compound; space group; system; functional; result; experiment
LiBeAs; P63mc; -; WC; calculated Eg (direct) 1.743 eV; -
Al2Ga4As3Sb3; P3m1; -; HSE12; calculated Eg (direct) 0.774 eV; -
AlBP2; R3m; at 4.5 GPa; r2SCAN-L; calculated Eg (direct) 1.808 eV; -
SnGe2SiTe8; P-4; -; hybrid DFT (HSE06); calculated Eg (direct) 0.663 eV; -
SrGaP; P3m1; -; hybrid DFT (HSE06); calculated Eg (direct) 0.821 eV; -
CsRb2BiF6; R3; -0.5% biaxial strain in the (0001) plane; hybrid DFT (HSE06); "calculated Eg (direct) 6.246 eV; strain energy per atom 0.168 meV per atom; mean biaxial stress (tension positive) -0.221 GPa"; -
SrCa2In2As4; C2/m; -; TM; calculated Eg (direct) 0.618 eV; -
half-Heusler ZrPtSn; -; -; DFT-LDA; calculated Eg (direct) 1.590 eV; -
Te; P3121; -1% uniaxial strain along [0001]; hybrid DFT (HSE06); calculated Eg (direct) 1.200 eV; unstrained Te (P3221): band gap 0.33 eV
AgBiOSe; P4/nmm; -; MN12-SX; calculated Eg (direct) 1.376 eV; -
Ga3AlPAs3; Pmm2; -; hybrid DFT (HSE06); calculated Eg (direct) 1.897 eV; -
A-type Y2O3; P-3m1; +0.8% biaxial strain in the (0001) plane; GLLB-SC; calculated Eg (direct) 7.665 eV; unstrained Y2O3 (Ia-3): band gap 5.6 eV (approximate value)
KCoSe2; R3m; -; mBEEF; calculated Eg (direct) 1.562 eV; -
Zr2N2Se; P63/mmc; at 12 GPa; hybrid DFT (HSE06); calculated Eg (direct) 2.541 eV; -
zinc-blende GaN; F-43m; -; hybrid DFT (HSE06); calculated Eg (direct) 3.052 eV; band gap 3.3 eV (zincblende, 0 K, direct)
CaZnBr2; R-3m; -; hybrid DFT (HSE06); "calculated Eg (direct) 3.350 eV; harmonic mean of the directional hole effective masses 1.101 m0; C11 19.01 GPa; C12 3.87 GPa; C13 0.31 GPa; C33 1.94 GPa"; -